Simulation summary

RPBE run on I3KO13V2 [Ima2] (remark: it relaxed far from the starting structure) finished: volume per atom = 24.2 Å³/atom [experiment: volume 15.30 Å³/atom (293 K, diffraction)]
AM05 run on CsCl-type RhSc finished: volume per atom = 16.1 Å³/atom [experiment: volume 16.45 Å³/atom (diffraction)]
AM05 run on caesium tetrachloromercurate (Cs2HgCl4) [Pnma] finished: volume per atom = 38.9 Å³/atom [experiment: volume 35.38 Å³/atom (diffraction)]
optB86b-vdW run on cubic perovskite barium zirconium oxide finished: volume per atom = 14.8 Å³/atom [experiment: volume 14.73 Å³/atom (diffraction)]
r2SCAN0 run on BaSm2Ti4O12 [Pm] finished: volume per atom = 12.0 Å³/atom
r2SCAN+D4 run on C14 Laves phase NbFe2 [P63/mmc] finished: volume per atom = 13.6 Å³/atom
PBE+D3 run on α-Hg3K2S8Sn2 finished: volume per atom = 27.2 Å³/atom [experiment: volume 27.20 Å³/atom (293 K, diffraction)]
AM05 run on Ba2GdInSe5 [Cmc2_1] finished: volume per atom = 29.7 Å³/atom [experiment: volume 29.57 Å³/atom (153 K, diffraction)]
optB86b-vdW run on skutterudite rhodium triantimonide finished: volume per atom = 25.3 Å³/atom [experiment: volume 24.59 Å³/atom (diffraction)]
revPBE+D3 run on Ba2B6O9(OH)4 [P21] finished: volume per atom = 10.0 Å³/atom [experiment: volume 9.86 Å³/atom (296 K, diffraction)]
PBEsol run on In6S7 [P21/m] finished: volume per atom = 22.6 Å³/atom [experiment: volume 22.86 Å³/atom (diffraction)]
vdW-DF3-opt2 run on cuprostibite (dicopper antimonide) finished: volume per atom = 16.4 Å³/atom [experiment: volume 16.28 Å³/atom (diffraction)]